Simulation summary

| Formula | Symmetry | System | Theory | Remark | Calculated VBM–CBM gap [eV] | measured |
|---|---|---|---|---|---|---|
| LiO$_2$I | #63 | - | HSE06+D3(BJ) | - | 2.2 | - |
| BaZrTiO$_5$ | #15 | - | N12-SX | - | 5.3 | - |
| Ba$_4$RhAu | #12 | - | HSE06 | - | 0.0 | - |
| Rh$_6$PtCu | #12 | on the lattice of Rh6NiCu | HSE06 | - | 0.0 | - |
| VWS2Se2 | P-3m1 | - | rVV10 | - | 0.0 | - |
| Al$_7$NSb$_6$ | #119 | - | PBEsol | doubtful: the gap is so narrow that the bands may be crossed or inverted | 0.1 | - |
| Ca$_2$BiI | #156 | - | PBE0 | - | 2.7 | - |
| BaCaPb | #62 | at 1 GPa | PBEsol+D3 | - | 0.3 | - |
| ZnTe | #160 | - | M05 | - | 3.0 | ZnTe (F-43m): band gap = 2.3 eV (300 K) |
| Hf$_2$TiSiO$_8$ | #10 | at 9 GPa | rev-vdW-DF2 | - | 2.2 | - |
| Ga2S3 | I41md | +1% uniaxial strain along [001] | r2SCAN | - | 3.1 | unstrained Ga2S3 (monoclinic, Cc): band gap = 3.05 eV (single crystal, 300 K, thermoreflectance) |
| Ti$_2$InN | #166 | - | optB88-vdW | - | 0.0 | Ti2InN (Cr2AlC type, P63/mmc): band gap = 0 eV (a metal, no gap) |
| Ta$_2$MnPd$_9$ | #139 | I4/mmm order with 56% unlike pairs | PBEsol | - | 0.0 | - |
| Sr$_2$OTe | #129 | at 6 GPa | evGW0@r²SCAN | - | 3.1 | - |
| Pb$_3$HgTe$_4$ | #123 | - | BLYP | - | 0.0 | - |
| TiTaNiGa$_5$ | #123 | - | HSE12 | - | 0.0 | - |
| CuBiW$_2$O$_8$ | #1 | - | sX-LDA | - | 2.4 | band gap = 1.8 eV (powder, UV-visible absorption) |
| H$_4$GeNBr$_3$ | #146 | on the lattice of H4GeNCl3 | rev-vdW-DF2 | doubtful: it relaxed to a cell whose proportions differ from the given one's by over 8% | 0.5 | - |
| TaPt$_6$Sn | #123 | - | r²SCAN+rVV10 | - | 0.0 | - |
| RbZn$_2$I$_5$ | #5 | - | SCAN | - | 3.5 | - |
| V2SnPt2S10 | Cm | - | HSE06+D3(BJ) | - | 0.0 | - |
| Ce$_4$Pt$_3$Au | #25 | - | HSE06 | - | 0.0 | - |
| Ac2HfN2S2 | I4/mmm | - | DD-r²SCANH | - | 2.1 | - |
| BaAgSeF | #129 | - | vdW-DF3-opt1 | - | 1.3 | - |
| orthorhombic GeSe | - | -1.5% biaxial strain in the (001) plane | rev-vdW-DF2 | - | 0.7 | unstrained GeSe (orthorhombic, Pnma): band gap = 1.16 eV |
| GeSSe | #6 | - | HSEsol | - | 0.4 | - |
| Cd$_6$S$_5$Te | #146 | +1% uniaxial strain along [1-100] | GW (G0W0 from r²SCAN) | - | 1.9 | - |
| YCo | #63 | - | r2SCAN | - | 0.0 | - |
| C$_6$H$_{12}$Se$_2$ | #2 | - | HSE06+D3 | - | 2.8 | - |
| CoReS$_4$ | #65 | - | TPSS | - | 0.0 | - |
| C$_{23}$H$_{11}$F$_5$O$_2$S$_2$ | #2 | at 1 GPa | HSE06+D3(BJ) | - | 2.4 | - |
| LiBa$_2$CuAs$_2$ | #187 | - | evGW@r²SCAN | - | 0.8 | - |